First-principles data

With DFT (r2SCAN), we obtain for Zr3CP in Cmcm an elongation of the Wulff shape of 1.02, a flatness of the equilibrium crystal habit of 1.21, a surface area fraction of the dominant form on the equilibrium crystal shape of 42.9 %, a Wulff-shape surface energy Σγ_hkl A_hkl/ΣA_hkl of 1.94 J/m2, a formation energy of a 5-nanometer particle of -0.911 eV per atom and a sphericity of the Wulff shape of 0.92. With r²SCAN+U, we obtain for LuSc7Cr8Te8O48 in P-1 a formation energy per atom of -2.33 eV per atom. Calculations on fluoranil (C6O2F4) in P21/c with DD-RSH-CAM yield a calculated excess of the smallest direct bandgap over the fundamental bandgap at the DD-RSH-CAM level of 0.06 eV. With r²SCAN+rVV10, we obtain for a (0001)-oriented surface of PaZr2 in P-6m2 a workfunction of 3.41 eV. Calculations on the (001) surface of Sm3Si6N11 in P4bm with DFT (r2SCAN) (remark: may be polar) yield a surface energy per unit area of 2.25 J/m2. With BEEF-vdW, on RPBE's structures, we obtain for a (110)-oriented surface of ErNiCu in Imma an E_ads of OH (BEEF-vdW) of -2.17 eV, an E_ads(Cl) from BEEF-vdW of -2.56 eV and a chlorine adsorption energy minus OH adsorption energy calculated with the BEEF-vdW functional of -0.39 eV. Calculations on ScWO4 in P-1 with hybrid DFT (HSE06) yield a calculated lowest direct bandgap of 2.11 eV. Calculations on PdSO4 in C2/c with derived from HSE06, and from the study of doping limits (r²SCAN, against HSE06's band edges) yield a separation of the n-type and p-type Fermi-level pinning energies of 2.96 eV. Calculations on CuGa2AsSe2 in I-4m2 with r²SCAN+rVV10 yield a theoretical density of 5.52 g/cm3, a signed distance to the hull of all other phases (positive above) of 13 meV per atom and a cohesive energy per atom of 3.62 eV per atom. Calculations on RhSnS in P21/c with r²SCAN+rVV10 yield a V/N of 18.5 A^3/atom. With HSE06 with spin-orbit coupling, we obtain for BaPt4As6 in C2/c a calculated energy gap of 0.64 eV. With hybrid DFT (HSE06), we obtain for Rb2NaInCl6 in Fm-3m a calculated energy gap of 4.64 eV. With DFT (r2SCAN), we obtain for MgCdZn2Te4 in I-42m a clamped-ion permittivity ε_∞ computed with the r2SCAN functional of 6.92. With DFT (r2SCAN), we obtain for Nb4Sn3 in I4/mmm a net magnetic moment μ of 0.00 μ_B/atom. Calculations on double perovskite Ba2ScTaO6 in Fm-3m with G₀W₀@r²SCAN yield a calculated E_g^G₀W₀ of 5.21 eV. As measured, it has a band gap of 4.66 eV (powder, diffuse reflectance). With r²SCANh, we obtain for PbHg7Zn8S16 in P1 a calculated SOC-corrected band gap of 1.44 eV, a theoretical density of 6.00 g/cm3 and a signed distance to the hull of all other phases (positive above) of 76 meV per atom. With r²SCAN+U, we obtain for NiTi5Nb18O36 in P3 a theoretical density of 5.38 g/cm3 and a signed distance to the hull of all other phases (positive above) of 48 meV per atom. Calculations on CeZnGe in P63/mmc with DFT (r2SCAN) yield a V/N of 22.3 A^3/atom. With DFT (r2SCAN), we obtain for the (001) surface of Ca2SnO4 in Pbca an ionization potential of 4.77 eV. With MS2, we obtain for titanium nitride (TiN) a theoretical density of 5.45 g/cm3 and a DOS at the Fermi level of 0.40 per eV per atom. When TiN (Fm-3m) is measured, the density is 5.4 g/cm³ (face-centred cubic, 298 K). Calculations on La4Cu3Sb8 in I-42m with r²SCAN+rVV10 yield a shear elastic modulus of 35 GPa and a Young's modulus (Y) of 90 GPa. Calculations on Cs3P2I9 in P-3m1 with r²SCAN+rVV10 yield a theoretical density of 4.76 g/cm3, a signed distance to the hull of all other phases (positive above) of 6 meV per atom and a cohesive energy per atom of 2.45 eV per atom. With DFT (r2SCAN), we obtain for MgZr3O in Cmcm a V/N of 18.5 A^3/atom. With DD-RSH-CAM with spin-orbit coupling, we obtain for Na4AgCl5 in Immm a calculated excess of the smallest direct bandgap over the fundamental bandgap at the DD-RSH-CAM level of 0.44 eV.